Formula, Symmetry, Case, Theory, Remark, Result, experiment
CeZn2Al2, I4/mmm, -, HSE, -, density of states within about 0.2 eV of the Fermi level 0.232 states/eV per atom; spin polarisation near the Fermi level -2.57 %; largest spin moment on one atom 0.984 μB, -
(110)-oriented AgPd2Sb surface, #225, 9.1 Å film, HSE, doubtful: it includes the strain energy of another functional's geometry, surface energy 0.76 J/m2, -
Ag3Cu2, R-3m, "Pb substituting for Ag (next to 12 Ag), 1 in 21", GGA-PBEsol, -, density of states within about 0.4 eV of the Fermi level 0.294 states/eV per atom, -
BaYP2O8, P-3m1, -, r²SCAN, -, density of states within about 0.4 eV of the Fermi level 0.766 states/eV per atom, -
Zn3Cd4S7, #44, "As-on-S substitution (site 4 of 7), 1 in 14", r2SCAN+D3(BJ)+SOC, doubtful: it includes the strain energy of another functional's geometry, substitution energy 2.67 eV, -
Ba3SiO5, #140, "Mo-on-Si substitution, 1 in 4", GGA-PBEsol, "doubtful: differences from other cells or methods may come from unequal k-meshes, smearings or other settings", largest spin moment on one atom 0.859 μB, -
IrRhGe4, I41/amd, -, PET-MAD-S 1.6 (machine-learned potential), without LO-TO splitting, highest zone-center phonon 214 cm-1, -
Al2GaLa5, #140, "neutral La monovacancy (6-fold site), 32-atom cell, from the pure elements", HSE, doubtful: it includes the strain energy of another functional's geometry, formation energy 1.50 eV, -
CaAu2GaAl, I-4m2, -, HSE, -, theoretical band gap 0.00 eV, -
Ge7C, #44, "Mn-on-Ge substitution (site 5 of 7), 1 in 28", LDA+U, "doubtful: the moment doesn't fit the electron count, so bands are partly filled on this k-mesh", net spin moment of the cell 3.753 μB; largest spin moment on one atom 3.977 μB, -
SrCO3, P21/m, -, HSE, -, volume 13.6 Å³/atom, SrCO3 (Pnma): volume = 12.95 Å³/atom (diffraction)
stishovite (SiO2), P42/mnm, "(001) surface, 9.4 Å film", HSEsol, -, electron affinity 3.49 eV, SiO2 (amorphous): electron affinity = 0.9 eV (298 K)
Al2W2MoTa3, #107, -, GGA-PBEsol, -, volume 16.2 Å³/atom, -
(100)-oriented LiFrPo surface, #129, 12.9 Å film, r²SCAN, -, ionization potential 3.83 eV, -
Nb4Ru, C2/m, "(100) surface, 12.9 Å film", HSE, doubtful: it includes the strain energy of another functional's geometry, surface energy 3.08 J/m2, -
(100)-oriented AlZnFe2 surface, #119, 3.6 Å film, PBEsol+SOC, -, "density of states within about 0.2 eV of the Fermi level 0.825 states/eV per atom; largest spin moment on one atom 2.199 μB; largest orbital moment on one atom, in size 0.060 μB", -
(110)-oriented Zn5Sc4Sr surface, #123, 9.6 Å film, GGA-PBEsol, -, surface energy 1.15 J/m2, -
(001)-oriented ZnSi2O5 surface, #63, 4.9 Å film, GGA-PBEsol, -, ionization potential 7.21 eV, -
Pd2AsTe, #14, -, HSE12s, -, theoretical band gap 0.00 eV, -
Ti5Si3, P63/mcm, "Na substituting for Ti (15-fold site), 1 in 20", r²SCAN, -, lattice constant a 7.460 Å; lattice constant c 5.164 Å; mean distance from the doped site to its 15 nearest neighbours 3.065 Å; change in volume per atom 1.516 %, -
CaIrO3-type MgSiO3, -, "Pd-on-Mg substitution, 1 in 12", r²SCAN, -, substitution energy 6.98 eV, -
ordered Zn0.5Hg0.5S0.5Se0.5, #9, -, HSE12s, -, energy of mixing from Hg2SSe and Zn2SSe in the I-42d structure 3.351 meV/atom, -
Ba2Y2O5, C2/m, "(010) surface, 8.5 Å film", r²SCAN, -, surface energy 0.82 J/m2, -
BiSbAs2, #160, "Te-on-As substitution (next to 3 Sb), 1 in 14", rVV10, -, density of states within about 0.4 eV of the Fermi level 0.285 states/eV per atom, -